DFT results

Compound; Symmetry; Case; measured; Theory; Remark; Result
CdSe; Fm-3m; -; CdSe (P63mc): volume 28.05 Å³/atom (diffraction); PBEsol; -; atomic volume 22 Å³/atom
Mg2ZnSe2Te; I-4m2; -; -; PBEsol; without LO-TO splitting; top zone-centre optical mode 317 cm^-1
MgPd3Co2; P-3m1; -; -; LDA (VWN); -; "density of states N(E) averaged over approximately EF ± 0.2 eV 1.403 states/eV per atom; spin polarization near the Fermi level -82.56 %; maximum local spin moment 1.886 μB"
CaIrCuSi2; I-4m2; -; -; PBEsol; -; "elastic constant C33 210.7 GPa; elastic constant C44 71.52 GPa; Drude plasma energy ħω_p averaged over directions 4.997 eV; ħω_p,ab 5.139 eV; c-axis unscreened plasma energy 4.702 eV; direction-averaged ρλ 12.67 10⁻¹⁶ Ω m²"
VB; I41/amd; -; VB (Cmcm): formation enthalpy -138.49 kJ/mol (298 K); rSCAN; doubtful: it includes the strain energy of another functional's geometry; ΔEf -0.9 eV per atom
ordered PtSe0.5S0.5; Fmmm; -1.5% strain applied along the [100] axis; -; rev-vdW-DF2; -; lowest ω_opt(Γ) (< 0 if imaginary) 60.90 cm^-1
MgGa2HfO6; R3; +1.2% strain applied along the [11-20] axis; -; HSE06+BSE; -; BSE refractive index at 589 nm 2.071
TiV2Mn3; P4/mmm; -; -; PBEsol+SOC; doubtful; "density of states N(E) averaged over approximately EF ± 0.2 eV 0.460 states/eV per atom; maximum local spin moment 1.127 μB; magnitude of the largest atomic orbital magnetic moment 0.013 μB"